First-principles data

| compound | space group | case | theory | result | observed |
|---|---|---|---|---|---|
| AlB2-type CrB2 | P6/mmm | Rh substituting for Cr, 1 in 8 | MGGAC | electronic density of states near the Fermi level (within about 0.4 eV) 0.312 states/eV per atom; spin polarization around the Fermi energy 24.48 %; cell spin magnetic moment 15.71 μB; maximum local spin moment 2.402 μB | - |
| NbSn2 | I4/mcm | - | MACE-MPA-0 (machine-learned potential) | cell volume per atom 22.6 A^3/atom | NbSn2 (Fddd): volume 22.12 Å³/atom (diffraction) |
| monoclinic WOBr2I2 | C2/m, #12 | substitutional S on the Br site, 10% S-doped | r²SCAN+rVV10 | electronic density of states near the Fermi level (within about 0.4 eV) 0.275 states/eV per atom | - |
| tetragonal Ca2Pt3AgGe4 | P-4m2, #115 | neutral Pt on the Ge site (site 1 of 3), simulation box of 30 atoms | r2SCAN | electronic density of states near the Fermi level (within about 0.4 eV) 0.446 states/eV per atom | - |